DFT results

Compound & Functional & Calculated band gap [eV] & experimental value \\
\hline
Cr₂AlC MAX phase & DFT-HSE06 & 0.0 & band gap 0 eV (a metal, no gap) \\